DFT results

DFT-PBEsol predicts that vacancy-ordered double perovskite rubidium hexaiodopalladate (+1.5% uniaxial strain along [111]) has a strain energy of 0.518 meV/atom and a uniaxial tensile stress (negative in compression) of 0.292 GPa.
PET-OMat-S (machine-learned potential) predicts that Nb$_{2}$AsP in #8 (-2% [001] uniaxial strain) has a V/N of 16.9 A^3/atom.
PET-OMat-S (machine-learned potential) predicts that the yttrium scandium gallium nitride YSc$_{2}$Ga$_{3}$N$_{6}$ in #8 (remark: without LO-TO splitting) has a highest Γ-point phonon frequency of 652 cm⁻¹.
GLLB-SC predicts that the molybdenum tungsten oxide MoWO$_{6}$ in #99 (+2.4% equibiaxial strain in (110)) (remark: doubtful: the cells may differ in a second way, such as a distortion that only some of them made, so their differences needn't come from the stated change) has a calculated band gap E$_{g}$ of 1.62 eV.
HSE06@PBE predicts that the cadmium zinc sulfide CdZnS$_{2}$ in #156 (-1% equibiaxial strain in (11$\bar{2}$0)) has a calculated band gap E$_{g}$ of 2.45 eV.
In the lab, unstrained ScRu (B2, Pm-3m) shows a density of 7.4 g/cm³. DFT-PBEsol predicts that CsCl-type ScRu (+1.5% [110] uniaxial strain) has a ρ$_{calc}$ of 7.581 g/cm3, an average nearest-neighbor distance of 2.729 Å, a minimum distance from Ru to its nearest neighbors of 2.729 Å, a maximum distance from Ru to its first-shell neighbors of 2.769 Å and an average strain perpendicular to the loading direction of -0.491 %.
DFT-PBE predicts that Zn$_{5}$C$_{2}$Te in #189 (-1% equibiaxial strain in (0001)) has a lowest optical phonon frequency at Γ (imaginary shown as negative) of 48.33 cm⁻¹.
Experiment gives AgInTe2 (I-42d) a volume of 33.02 Å³/atom (diffraction). MACE-MPA-0 (machine-learned potential) gives the silver indium telluride AgInTe$_{2}$ in #160 a V/N of 35.2 A^3/atom.
DFT-PBEsol gives the indium lithium molybdenum oxide InLiMoO$_{4}$ in #8 an average In-site bond length (first coordination sphere) of 3.055 Å.
HSE06@PBE predicts that GeH in P-3m1 (on the lattice of SiH) has a calculated band gap E$_{g}$ of 2.26 eV.
GFN1-xTB (tight binding) gives the indium gallium nitride InGaN$_{2}$ in #156 an elastic stiffness constant C$_{44}$ of 31.31 GPa, a Poisson's ratio (Voigt–Reuss–Hill average) of 0.309, a Vickers hardness (empirical model) of 5.687 GPa, a polycrystalline P-wave velocity of 4.812 km/s, a S-wave velocity of the polycrystalline material of 2.528 km/s and an elastic Debye temperature θ$_{D}$ of 341.5 K.
DFT-PBE predicts that Zr$_{2}$Ge$_{2}$TeO in #99 (remark: doubtful) has a near-Fermi-level density of states (DOS, window half-width ≈ 0.2 eV) of 0.168 states/eV per atom.
revPBE predicts that Cu3Au-type PtCu$_{3}$ (remark: doubtful) has a ⟨v$_{F}$⟩ of 5.660 10⁵ m/s.
Stillinger-Weber (force field) gives Hg$_{2}$Cd$_{4}$Se$_{3}$Te$_{3}$ in #156 a bulk elastic modulus of 47 GPa.
revPBE gives AsNbO$_{4}$ in #33 (+2.4% [001] uniaxial strain, lateral dimensions fixed) a calculated smallest direct gap of 2.629 eV.
PET-OMat-S (machine-learned potential) gives Co2NiIn in I4/mmm (-1.2% biaxial strain in the (001) plane) a V/N of 13.0 A^3/atom.